Simulation summary

Task: estimate the PBEsol result for Hg3AsSe4I (P63mc) (at 4.5 GPa).
Answer: m_h* (harmonic average over directions) 0.734 m0

Q: What does LDA give for Mn₂SnMoO₇ (No. 8)?
A: The ΔE_f is -1.79 eV atom⁻¹.

In the lab, HgTe (F-43m) shows a volume of 34.01 Å³/atom (diffraction).
Q: What does MACE-MPA-0 (machine-learned potential) give for zinc-blende mercury telluride?
A: The volume per atom is 37.1 A^3/atom.

Task: estimate the PBE result for diniobium carbide (Nb₂C) (No. 164) ([112̄0] axis strained uniaxially by +0.75%).
Answer: near-Fermi-level density of states (DOS, window half-width ≈ 0.2 eV) 0.444 states/eV per atom, strain energy per atom 0.042 meV per atom and uniaxial normal stress (compression negative) 0.934 GPa

Task: estimate the PBEsol result for BaPbSn₂O₆ (No. 123).
Answer: ΔE_f -1.87 eV atom⁻¹

Q: What does PET-OMat-S (machine-learned potential) give for TiBiMn₂O₆ (No. 146)?
A: The lowest optical phonon frequency at Γ (imaginary shown as negative) is -410.0 1/cm.

Task: estimate the PBE result for Y2SrTiO6 (R32) (at 8 GPa).
Answer: theoretical band gap 2.26 eV

Task: estimate the vdW-DF-cx result for a sheet of Fe2PCl.
Answer: near-Fermi-level density of states (DOS, window half-width ≈ 0.2 eV) 0.772 states/eV per atom, near-E_F spin polarization -6.36 % and maximum spin magnetic moment on a single atom 2.145 Bohr magnetons

Task: estimate the vdW-DF-cx result for LiGaSSe (No. 156).
Answer: theoretical band gap 0.00 eV

When SiC (24-layer polytype, R3m) is measured, the volume is 10.37 Å³/atom (diffraction).
Task: estimate the non-SCC DFTB (tight binding) result for rock-salt silicon carbide (No. 225).
Answer: volume per atom 11.4 A^3/atom

Q: What does PBEsol give for CoNi₃Si₈ (No. 12) ([010] axis strained uniaxially by +1.5%)?
A: The largest Si–ligand distance in the first coordination shell is 2.684 Å and the average strain perpendicular to the loading direction is -0.412 %.

Task: estimate the LDA result for MnFePdNi₅ (No. 123) (under biaxial strain of -1.5% in the (001) plane).
Answer: near-Fermi-level density of states (DOS, window half-width ≈ 0.2 eV) 0.858 states/eV per atom, near-E_F spin polarization -24.46 % and maximum spin magnetic moment on a single atom 2.944 Bohr magnetons

Q: What does PET-MAD-S 1.6 (machine-learned potential) give for sodium silicide (NaSi) (No. 15)?
A: The ΔE_f is -0.07 eV atom⁻¹.

Q: What does MACE-MPA-0 (machine-learned potential) give for Sc2InGaO6 (R3) (R3 order with 12% unlike pairs)?
A: The volume per atom is 11.8 A^3/atom.

Q: What does PBE+D3(BJ) give for ZrSnSSe₃ (No. 156)?
A: The volume per atom is 24.4 A^3/atom.

Task: estimate the HSE06 result for Sr2SnTiO6 (I4/m).
Answer: theoretical E_g (direct) 4.711 eV

Q: What does r2SCAN give for Pd3NiSi8 (Pmmm) (on the lattice of Co3NiSi8) (remark: doubtful: the average over energy may be far from the value at the Fermi level itself, and can even change the other way)?
A: The near-Fermi-level density of states (DOS, window half-width ≈ 0.4 eV) is 0.235 states/eV per atom.

Task: estimate the PBE result for W₃Mo₂Fe₅P₆ (No. 8).
Answer: ΔE_f -0.22 eV atom⁻¹

Q: What does Stillinger-Weber (force field) give for ordered Hg₀.₅Zn₀.₅Se (No. 156) ([11̄00] axis strained uniaxially by -1.2%)?
A: The volume per atom is 25.2 A^3/atom.

Q: What does PBEsol give for a sheet of In2SeS (-1.2% biaxial strain in its plane) (remark: without LO-TO splitting)?
A: The maximum zone-center phonon frequency (no LO-TO splitting) is 281 1/cm.

Task: estimate the PBE result for nitratine (sodium nitrate) (under biaxial strain of +1.5% in the (0001) plane).
Answer: strain energy per atom 0.710 meV per atom and average in-plane normal stress (+ tensile, − compressive) 0.841 GPa

Q: What does WC give for ordered Cd₀.₅Hg₀.₅S (No. 160) ([112̄0] axis strained uniaxially by -0.5%)?
A: The theoretical E_g (direct) is 0.324 eV.

Q: What does PBE give for BaTi2SnS6 (P4/mmm) (on the lattice of PbTi2SnS6)?
A: The nearest-neighbor distance averaged over all atoms is 2.566 Å and the ⟨d⟩ from the Ba site to its 12 NNs is 3.409 Å.

Q: What does PBE give for ReTcB₄ (No. 12) (under biaxial strain of +1.5% in the (001) plane)?
A: The near-Fermi-level density of states (DOS, window half-width ≈ 0.4 eV) is 0.226 states/eV per atom.